Formula & Symmetry & Case & Theory & Volume [Å³ per atom] & experiment \\
\hline
Cs2AuH5 & I4mm & -3% biaxial strain in the (001) plane & SevenNet-l3i5 (machine-learned potential) & 22.3 & - \\
YBi2S4Cl & C2/m & external pressure of 1.5 GPa & hybrid DFT (HSE06) & 23.8 & - \\
TiCaF5 & C2/c & - & DFT (PBEsol) & 14.8 & volume = 14.94 Å³/atom (293 K, diffraction) \\
C4H5F3O3 & P-1 & external pressure of 6 GPa & r²SCAN+D3(BJ) & 7.7 & - \\
Mn3Nb2Ta & I4/mmm & - & MACE-MPA-0 (machine-learned potential) & 14.4 & - \\
Cd2Si2PAs3 & P1 & P1 order with 58% unlike pairs & PET-OMat-S (machine-learned potential) & 24.4 & - \\
RuHfSr2O6 & C2/m & external pressure of 10 GPa & DFT (r2SCAN) & 12.2 & - \\
W & - & - & LAK & 16.5 & volume = 15.85 Å³/atom (diffraction) \\
Pd5NiCo6Fe4 & P-1 & - & DFT (PBEsol) & 12.1 & - \\
MnGeO2 & Cmc21 & under biaxial strain of -2% in the (010) plane & r²SCAN+rVV10 & 12.9 & - \\
C18H12Br4 & P-1 & - & r²SCAN+D3(BJ) & 12.6 & - \\
H2AlCl5 & P1 & - & SevenNet-l3i5+D3(BJ) (machine-learned potential) & 23.1 & - \\